Simulation summary

We ran HSE06 on In$_2$Te$_5$(I) (Cc, no. 9) and found that its calculated minimum direct band gap is 1.66 eV.

We ran HSE06 on Sr3SnI8 (R-3m) and found that its calculated minimum direct band gap is 2.80 eV.

As measured, CdTiO3 (R-3) has a band gap of 3.98 eV (film, 125.07 nm, UV-Vis transmission). When ilmenite CdTiO3 (R-3) is calculated with HSE06, the calculated minimum direct band gap is 4.75 eV.

When As$_2$CaFeLi (Cmc2$_1$, no. 36) is calculated with r2SCAN, the calculated minimum direct band gap is 0.46 eV.

We ran HSE06 on F$_4$MgNa$_2$ (Cmmm, no. 65) and found that its calculated minimum direct band gap is 8.87 eV.

We ran HSE06 on B$_3$C$_3$LiZn (C2/m, no. 12) and found that its calculated minimum direct band gap is 0.30 eV.

When O$_7$Pb$_3$Ti$_2$ (Imm2, no. 44) is calculated with HSE06, the calculated minimum direct band gap is 3.66 eV.

We ran HSE06 on Br$_2$ClI (P2$_1$/m, no. 11) and found that its calculated minimum direct band gap is 2.31 eV.